Simulation summary

At the r²SCAN level, B3Cd4GdO10 [Cm] shows a volume per atom of 12.0 A^3/atom. Measurements on B3Cd4GdO10 (Cm) find a volume of 12.04 Å³/atom (293 K, diffraction).

According to LDA, CrF3 [R-3c] (remark: in its own antiferromagnetic order) has a magnetic moment of 0.00 μ_B/atom.

At the RPBE level, NaCl-type sodium bromide shows an elastic modulus C33 of 29.6 GPa, an elastic modulus C44 of 9.5 GPa and an elastic modulus C66 of 9.5 GPa. Experimentally, it has a C44 of 9.7 GPa (rock-salt, single crystal, 293 K).

At the revPBE level, cubic perovskite rubidium calcium fluoride shows a volume per atom of 19.3 A^3/atom. Experimentally, it has a volume of 17.56 Å³/atom (diffraction).

According to RPBE, A15-type GeV3 has a μ_spin(V) of 0.00 Bohr magnetons.

At the BLYP level, zirconium dioxide [P42/nmc] (remark: of the electrons alone, at long wavelengths) shows an index of refraction of 2.31 and a birefringence magnitude of 0.179. Measurements on ZrO2 (baddeleyite, P21/c) find a size of the birefringence of 0.07 (greatest minus least index). Measurements on ZrO2 (tetragonal, P42/nmc) find a refractive index of 2.05 (film, visible region, approximate).

According to HSE06+D3, C40 chromium disilicide [P6222] has a lattice constant a of 4.290 angstrom and a lattice parameter c of 6.203 angstrom. Experiment gives it a = 4.42, c = 6.35 Å (C40).

At the r2SCANh level, monoclinic thorium dicarbide shows an enthalpy of formation of -0.40 eV per atom. In experiments on ThC2 (C2/c), the formation enthalpy is -122.2 kJ/mol (monoclinic, 298 K).

At the SCAN level, ZrIrSn [P-62c] shows a lattice constant a of 7.295 angstrom and a lattice parameter c of 7.399 angstrom. Experiment gives it a = 7.321, c = 7.322 Å (single crystal, single-crystal X-ray diffraction).

At the MS2 level, molybdenum shows a modulus of elasticity in shear (isotropic) of 132 GPa, an isotropic Young's modulus of 341 GPa, a Poisson coefficient ν in the isotropic approximation of 0.297, an elastic modulus C11 of 501 GPa, an elastic modulus C12 of 169 GPa and an elastic modulus C13 of 169 GPa. Experiment gives it a shear modulus of 116 GPa (bcc), a Young's modulus of 329 GPa (wire), a Poisson's ratio of 0.32 (isotropic), a C11 of 463.7 GPa (single crystal, 273 K) and a C12 of 176 GPa (bcc, single crystal, 298 K).

According to r2SCAN0, zinc-blende aluminium phosphide [F-43m] has an ε_s of 8.9. Experimentally, it has a static permittivity of 9.8 (300 K).

According to AM05, S3TaTl [Pnma] has a lattice constant a of 9.275 angstrom, a lattice parameter b of 3.471 angstrom and a lattice parameter c of 14.386 angstrom. Experiment gives S3TaTl (Pnma) a = 9.228, b = 3.503, c = 14.209 Å (diffraction, on the paper's own axes).

At the r2SCAN0 level, C15 Al2Ca shows a lattice constant a of 7.997 angstrom. Measurements on it find a = 8.04 Å (C15 (Cu2Mg type), diffraction).

At the r²SCAN level, α-magnesium bismuthide [P-3m1] shows a volume per atom of 27.9 A^3/atom.

According to r2SCANh, cadmium metasilicate [P21/c] has a volume per atom of 12.6 A^3/atom. In experiments on it, the volume is 12.62 Å³/atom (293 K, diffraction).

According to optB88-vdW, D024 Pd3Ti has a lattice constant a of 5.542 angstrom and a lattice parameter c of 9.055 angstrom. As measured, it has a = 5.489, c = 8.964 Å.

According to r²SCAN, zircon-type holmium orthovanadate has a volume per atom of 13.1 A^3/atom. Experimentally, it has a volume of 12.98 Å³/atom (diffraction).

At the rVV10 level, cubic cesium tin(IV) bromide shows a lattice constant a of 10.825 angstrom. When Cs2SnBr6 (Fm-3m) is measured, a = 10.826 Å (cubic vacancy-ordered perovskite, powder XRD).

According to PBE+D3, sodium β-alumina (NaAl11O17) has a volume per atom of 10.7 A^3/atom. Experimentally, it has a volume of 10.53 Å³/atom (diffraction).

According to revPBE+D3, bismuth oxide iodate [Pca21] has a volume per atom of 15.0 A^3/atom. Experiment gives it a volume of 14.96 Å³/atom (296 K, diffraction).

According to PBE0, Li2BeF4 [R-3] has a calculated minimum direct band gap of 10.77 eV.

At the optB86b-vdW level, L12 Rh3Ta shows an enthalpy of formation of -0.62 eV per atom.

At the RPA level, diamond cubic tin (on the r2SCAN structure) shows a bulk modulus K of 47 GPa. Experiment gives it a bulk modulus of 42.6 GPa (α (diamond cubic)).

At the SCAN level, K2AgVS4 [Fddd] shows a calculated minimum direct band gap of 1.64 eV.

According to HSE06, rock-salt NaCl [Fm-3m] has an ε_s of 6.2. In the lab, it shows a static permittivity of 5.9 (rocksalt, at 1 kHz).

According to r2SCAN+D3, Sn3Y5 [P63/mcm] has a magnetic moment of 0.00 μ_B/atom.

At the revTPSS level, spinel zinc gallate shows a lattice constant a of 8.391 angstrom. As measured, it has a = 8.323 Å (spinel).

According to OFR2, 1T-palladium ditelluride has a volume per atom of 24.2 A^3/atom. As measured, it has a volume of 23.90 Å³/atom (113 K, diffraction).

At the PBEsol level, 2H-molybdenum diselenide [P63/mmc] shows an enthalpy of formation of -0.72 eV per atom. In the lab, it shows a formation enthalpy of -234.2 kJ/mol, or -0.8091 eV/atom (powder, 298.15 K, fluorine-combustion calorimetry).

According to B3LYP, CsOs2O6 [Fd-3m] (remark: in its own antiferromagnetic order) has a magnetic moment of 0.00 μ_B/atom.

According to HSE06+D3, Co2O5Sr2 [Ima2] has a bulk modulus K of 123 GPa.

According to PBE+D3, double perovskite cesium sodium iron chloride (remark: in its own antiferromagnetic order) has a magnetic moment of 0.00 μ_B/atom.